According to DFT (r2SCAN), trigonal V2SnPtSe8 (P3m1, #156) has a net magnetization of 0.19 μ_B/atom. According to DFT (r2SCAN), ilmenite-type NiMnO3 (R-3, #148) (+1.5% uniaxial strain along [1-100]) (remark: not the ground state) has a net magnetization of 1.00 μ_B/atom. Experimentally, unstrained NiMnO3 (R-3) has a saturation moment per atom of 0.088 μB (298 K, room temperature, not ground state). According to HSEsol, NiBr3 (R-3) has a net magnetization of 0.25 μ_B/atom. According to DFT (PBE), YFe3 (R-3m) has a net magnetization of 1.38 μ_B/atom. In experiments on it, the saturation moment per atom is 1.25 μB. At the DFT (LDA) level, a two-dimensional crystal of VHfSe2Te2 shows a net magnetization of 0.21 μ_B/atom. At the AM05 level, L10 PtFe shows a net magnetization of 1.61 μ_B/atom. As measured, it has a net moment of 1.7 μB/atom. At the DFT (LDA) level, Cr4ZnSnC2 (P-6m2) (on the lattice of Cr4ZnGeC2) shows a net magnetization of 0.00 μ_B/atom. At the DFT (r2SCAN) level, 2H-BaCoO3 (P63/mmc) shows a net magnetization of 0.20 μ_B/atom.